Simulation summary

Crystal, Symmetry, System, experimental value, Theory, Remark, Result
hexagonal Mo4GaAlC2, "P-6m2, #187", -, -, optB88-vdW, -, density of electronic states g(E) within roughly 0.2 eV on either side of the Fermi level 0.553 states/eV per atom
tetragonal MnNiAg2, "P4/mmm, #123", -, -, MACE-MPA-0 (machine-learned potential), -, average volume per atom 15.5 Å³/atom
spinel Co2SiO4, -, ε_biax = +3% in the (001) plane, -, GGA-PBE, -, net magnetization 0.86 Bohr magnetons per atom
orthorhombic Cd2MnO4, "Fmmm, #69", at p = 2.5 GPa, -, revPBE, -, net magnetization 0.00 Bohr magnetons per atom
A15 Mo3Ge, -, constrained to the Mo3Si lattice, -, GGA-PBEsol, -, density of electronic states g(E) within roughly 0.2 eV on either side of the Fermi level 0.512 states/eV per atom
monoclinic Mg2InAl3O8, "Cm, #8", ε_biax = -0.8% in the (100) plane, -, PBEsol+D3(BJ), -, m_e* 0.34 m0
trigonal La3FeO6, "P3m1, #156", -, -, GGA-PBE, -, net magnetization 0.50 Bohr magnetons per atom
Mn2PCl, P3m1, -, -, DFT-LDA, doubtful: it includes the strain energy of another functional's geometry, heat of formation 0.05 eV/atom
hexagonal NaZnCO3F, "P-6m2, #187", -, -, GW (G0W0@PBE), -, calculated band-gap energy 4.54 eV
InTeCl, P63mc, -, -, PBE+D3(BJ), -, D_calc 5.035 g/cm3; mean NN distance 2.849 Å; length of lattice vector a 4.154 Å; c-axis lattice parameter 12.26 Å; mean bond length between the In site and its 6 nearest neighbours 2.861 Å
trigonal CaMn2PAs, "P3m1, #156", -, -, MACE-MPA-0 (machine-learned potential), -, average volume per atom 18.0 Å³/atom
In5AlP6, P-4m2, -, -, MACE-MPA-0 (machine-learned potential), -, lowest zone-centre optic mode frequency (negative when imaginary) 50.40 cm⁻¹
Y6Cr2PtAu9, R-3, -, -, GGA-PBE, -, length of lattice vector a 8.502 Å; c-axis lattice parameter 18.27 Å
hexagonal ReSTe, "P-6m2, #187", -, -, PBE+D3(BJ), -, density of electronic states g(E) within roughly 0.2 eV on either side of the Fermi level 0.874 states/eV per atom; G_VRH 21.65 GPa; polycrystalline Young's modulus (Hill) 56.85 GPa; single-crystal elastic constant C11 96.23 GPa; single-crystal elastic constant C12 68.27 GPa; single-crystal elastic constant C13 20.69 GPa
monoclinic CaZrPd4P4, "C2/m, #12", ε_biax = +1% in the (100) plane, -, GGA-PBE, -, "density of electronic states g(E) within roughly 0.2 eV on either side of the Fermi level 0.347 states/eV per atom; E(ε) − E(0) 1.314 meV/atom; average in-plane normal stress (+ tensile, − compressive) 1.372 GPa"
ε-InSe, -, ε_biax = -2.4% in the (0001) plane, "unstrained InSe (P-6m2): band gap = 1.31 eV (4 K, near-band-edge photoluminescence peak)", HSE06@PBE, -, calculated smallest direct gap 1.365 eV
NbMoTiVSi4, Pmm2, +2.4% biaxial strain in the (010) plane, -, PET-MAD-S 1.6 (machine-learned potential), -, "E(ε) − E(0) 6.911 meV/atom; average in-plane normal stress (+ tensile, − compressive) 1.813 GPa"
Ca2LaRuO6, R-3, -, -, RPBE, not the ground state; doubtful, hole eff. mass (directional harmonic avg.) 2.850 m0
Co3Ni4Fe, P2/m, -, -, SevenNet-0 (machine-learned potential), -, heat of formation -0.01 eV/atom
cubic Ni2ZnCu, "Fm-3m, #225", -, -, GGA-PBEsol, -, average volume per atom 11.1 Å³/atom
MoTe2, -, "2D sheet, isotropic in-plane strain of +1%", -, GGA-PBE, -, EA 3.94 eV
C40 TaGe2, -, +3% uniaxial strain parallel to [0001], -, r2SCAN meta-GGA, -, density of electronic states g(E) within roughly 0.2 eV on either side of the Fermi level 0.406 states/eV per atom
orthorhombic Ga2AlPAs2, "Imm2, #44", -, -, PET-OMat-S (machine-learned potential), -, average volume per atom 22.7 Å³/atom
orthorhombic Na4Au2CSe, "Amm2, #38", -, -, GGA-PBEsol, doubtful, density of electronic states g(E) within roughly 0.2 eV on either side of the Fermi level 0.048 states/eV per atom
orthorhombic Ti2Cl3I3, "Amm2, #38", -, -, rev-vdW-DF2, -, largest atomic spin magnetic moment 0.115 μB
orthorhombic Cu2GeSe3, Imm2, -1.5% biaxial strain in the (001) plane, "unstrained Cu2GeSe3 (Cc): volume = 21.48 Å³/atom (293 K, diffraction)", r2SCAN meta-GGA, -, average volume per atom 21.3 Å³/atom
CsCl-type CuZr, -, -0.5% uniaxial strain parallel to [110], -, EAM (force field), -, average volume per atom 16.7 Å³/atom
trigonal Sn3Se4Te2, "P-3m1, #164", ε_biax = +2% in the (0001) plane, -, r2SCAN meta-GGA, "doubtful: the k-mesh, or the interpolation on it, may be too coarse", density of electronic states g(E) within roughly 0.2 eV on either side of the Fermi level 0.216 states/eV per atom
trigonal GaB3N2P2, "P3m1, #156", constrained to the AlB3N2P2 lattice, -, rev-vdW-DF2, -, mean NN distance 1.765 Å; mean bond length between the Ga site and its 3 nearest neighbours 1.765 Å
trigonal Cd3Zn3S5Se, "P3m1, #156", -, -, Stillinger-Weber (force field), -, single-crystal elastic constant C44 33.15 GPa
orthorhombic ZrSiO4, "Pmc21, #26", -, "ZrSiO4 (tetragonal, I41/amd): formation enthalpy = -486.4 kcal/mol (298 K)", SevenNet-0 (machine-learned potential), -, heat of formation -2.81 eV/atom
rhombohedral Li2NbOsO6, "R3, #146", -, -, RPBE, doubtful: it includes the strain energy of another functional's geometry, heat of formation -1.74 eV/atom